DFT results

Q: What does LDA give for Cu_{Ni} in monoclinic CoNiAl2 [P2/m, no. 10] (25% Cu doping)?
A: The density of states within about 0.4 eV of the Fermi level is 0.769 states/eV per atom, the spin polarisation near the Fermi level is -13.69 %, the net spin moment of the cell is 1.119 μB and the largest spin moment on one atom is 0.260 μB.

Q: What does PBE give for Br_{S} (site 4 of 4) in 8H-zinc(II) sulfide [P63mc, no. 186] (1 out of 24) (remark: doubtful: it includes the strain energy of another functional's geometry)?
A: The substitution energy is 2.03 eV.

Q: What does PBEsol give for a nanosheet of 1T-hafnium disulphide (2-layer slab)?
A: The hole mass (harmonic mean over directions) is 0.239 m_e.

Q: What does r²SCAN give for the (11-20) surface of wurtzite SiGe [P63mc] (3.9 Å film, hydrogen-capped)?
A: The ionization potential is 5.71 eV.

Task: estimate the HSE06@PBE result for a neutral S-on-Se antisite (site 4 of 7) in Mo4SSe7 [Pm] (24-atom cell).
Answer: calculated widest gap near the Fermi level 1.284 eV and calculated gap between filled and empty levels 1.284 eV

Q: What does vdW-DF2 give for CuSnO2 [P4mm]?
A: The mean Fermi velocity is 3.483 10⁵ m/s.

Q: What does PBE give for P substituting for Si in Ge2Si [P21/m] (1 in 8) (remark: doubtful)?
A: The substitution energy is 0.17 eV.

Task: estimate the SevenNet-l3i5 (machine-learned potential) result for the Th2S3-type titanium sesquioxide(100) surface [Pnma, no. 62] (3.9 Å thick).
Answer: surface energy 0.79 J/m²

Task: estimate the PBEsol result for TiTaSi4 [P2/c].
Answer: density of states within about 0.4 eV of the Fermi level 0.286 states/eV per atom

Task: estimate the PBEsol result for the cubic tripotassium antimonide(110) surface (8.9 Å thick).
Answer: calculated smallest direct gap 0.270 eV
In the lab, K3Sb (cubic, Fm-3m) shows a band gap of 1.4 eV (p-type).

Task: estimate the PBE result for the rock-salt zirconium mononitride(001) surface (4.6 Å thick).
Answer: work function 2.55 eV
As measured, ZrN (Fm-3m) has a work function of 3.9 eV.

Task: estimate the PBE result for the orthorhombic dizinc stannate(010) surface [Pbam, no. 55] (4.9 Å thick).
Answer: calculated band gap 1.57 eV

Task: estimate the r2SCAN+rVV10 result for Nb_{Ta}^× in tetragonal ordered Ta0.5Nb0.5Co3 [P4/mmm, no. 123] (supercell size: 32 atoms).
Answer: density of states within about 0.4 eV of the Fermi level 0.880 states/eV per atom

Task: estimate the PBE result for As_{i}^× in monoclinic ordered Al1.5Ga1.5As2Bi [Cm, no. 8] (48-atom cell, chemical potentials of the pure elements) (remark: doubtful).
Answer: defect formation energy 1.84 eV

Q: What does PBEsol give for hexagonal Ni3Cu3Sn2 [P-6m2, no. 187]?
A: The density of states within about 0.4 eV of the Fermi level is 0.517 states/eV per atom.

Q: What does PBEsol give for the zinc-blende indium(III) phosphide(110) surface (6.2 Å thick)?
A: The ionization potential is 5.21 eV.
As measured, it has an ionisation energy of 5.85 eV ((110) face, photoemission).